Nb-V-Rh compound Nb3VRh4 [I4/mmm, no. 139] by HISS => calculated band gap 0.0 eV
D022 niobium trialuminide, -2% biaxial strain parallel to (110) by revTPSS => calculated band gap 0.0 eV; vs expt.: unstrained NbAl3 (tI8 (Al3Ti type), I4/mmm): band gap = 0 eV (a metal, no gap)
Ca-Pd-Ag compound Ca5PdAg4 [P4/mmm, no. 123], +1% strain along the [100] axis, no transverse cell relaxation by PBEsol => calculated band gap 0.0 eV
AuCuIn2Bi4 [P3m1], -0.5% biaxial strain in the (0001) plane by r2SCAN => calculated band gap 0.0 eV
Ti [P6/mmm], +1% uniaxial strain along [0001], other dimensions held by PBEsol => calculated band gap 0.0 eV; vs expt.: unstrained Ti (P63/mmc): band gap = 0 eV (a metal, no gap)
Ta2O5 (tantalum(V) oxide) [P-1, no. 2] by LDA+U => calculated band gap 3.1 eV; vs expt.: Ta2O5 (phase not stated): band gap = 4.1 eV (approximate value)
α-tin(II) selenide [Pnma, no. 62], sheared by +6.75% between the [100] and [001] axes by rev-vdW-DF2 => calculated band gap 0.4 eV; vs expt.: unstrained SnSe (orthorhombic GeS type, Pnma): band gap = 0.9 eV
Mg2Ga2S5 [P-3m1], +1% biaxial strain in the (0001) plane by HSE06+D3 => calculated band gap 2.3 eV
TaMoSSe3 [P-3m1], at 8 GPa by HSE06+D3(BJ) => calculated band gap 0.0 eV
As4SeO7 [P-1, no. 2] by HSE06+D3(BJ) => calculated band gap 3.2 eV
KMg4PAs2 [P4/mmm, no. 123] by r2SCAN => calculated band gap 1.5 eV
Ta-Nb-W-Cu compound TaNb2W4Cu [R-3m, no. 166] by BLYP => calculated band gap 0.0 eV
ordered Mg0.5Cd0.5S0.75Se0.25 [R3m, no. 160] by rSCAN => calculated band gap 1.8 eV
C8H10 [P21/c, no. 14], pressurized to 3 GPa by OFR2 => calculated band gap 4.0 eV
Ni3B (trinickel boride) [I-42m, no. 121] by PBEsol => calculated band gap 0.0 eV; vs expt.: Ni3B (Pnma): band gap = 0 eV (a metal, no gap)
ordered NaSn1.5Ge0.5Te3 [C2/m, no. 12] by SOGGA => calculated band gap 0.0 eV
Ti4Mo3 [Cm] by HSE06 => calculated band gap 0.0 eV
ordered Sn0.1875Ge0.75Si0.0625 [R3m, no. 160] by vdW-DF2 => calculated band gap 0.0 eV
ordered Cd0.75Hg0.25Se0.25S0.75 [Ima2, no. 46] by GW (G₀W₀@r2SCAN) => calculated band gap 1.2 eV
ordered Hf3Zr0.5Ti0.5P [P4/mmm, no. 123] by HSE06 => calculated band gap 0.0 eV
Ti-Ni-Zn compound Ti2NiZn5 [I4/mmm, no. 139], -1% biaxial strain parallel to (110) by PBEsol+DMFT => calculated band gap 0.0 eV
Ca4Mg2As2BiSb [Cm, no. 8] by PBE0 => calculated band gap 2.3 eV
ordered In0.6Al0.2Ga0.2P0.4As0.6 [Pm, no. 6] by GLLB-SC => calculated band gap 0.9 eV
Ta-Pt-Ni compound TaPt4Ni4 [I4/mmm, no. 139] by HSE06 => calculated band gap 0.0 eV
LuBiK2F8 (lutetium bismuth potassium fluoride) [P4/mmm, no. 123] by HSE06 => calculated band gap 5.5 eV
ZrSi5N8 [I-4] by DD-RSH-CAM => calculated band gap 5.2 eV
Cd3Zn4SSe6 [Cm, no. 8], uniaxially strained by +0.75% along [010] by HSE06 => calculated band gap 1.9 eV
Ta-Nb-Mo compound TaNb2Mo8 [C2/m, no. 12], -1% biaxial strain parallel to (001) by HSE06 => calculated band gap 0.0 eV
RuPd4CoSi3 [Amm2] by optB86b-vdW => calculated band gap 0.0 eV
In4Ga2AlAs7 [C2] by vdW-DF3-opt1 => calculated band gap 0.0 eV
Co5Ni2Ge4 (cobalt nickel germanide) [P3m1, no. 156] by r2SCAN => calculated band gap 0.0 eV
cubic strontium zirconium oxide [Pm-3m, no. 221] by rSCAN => calculated band gap 3.9 eV